Computed values

When ReIn$_2$H$_5$ [No. 107] is calculated with r²SCAN+rVV10, the volume is 13 Å³/atom. When Rb8I5Br3 [R-3m] is calculated with r²SCAN+rVV10, the volume is 45 Å³/atom. When KTP-type KGeO(PO$_4$) is calculated with r²SCAN, the volume is 13 Å³/atom. When it is measured, the volume is 12.42 Å³/atom (diffraction). We ran r²SCAN on ordered Hf$_{0.5}$Ti$_{0.5}$Ir [No. 63] and found that its volume is 16 Å³/atom. We ran r²SCAN on Rb$_3$Th$_2$NpN$_6$ [No. 12] and found that its volume is 19 Å³/atom. When Ca$_3$Au$_2$Ge$_3$ [No. 63] is calculated with r²SCAN, the volume is 22 Å³/atom. We ran r²SCAN on Ca$_6$Ag$_2$N [No. 14] and found that its volume is 28 Å³/atom. We ran r²SCAN+rVV10 on Rb$_4$ScNp$_3$Te$_8$ [No. 166] and found that its volume is 38 Å³/atom.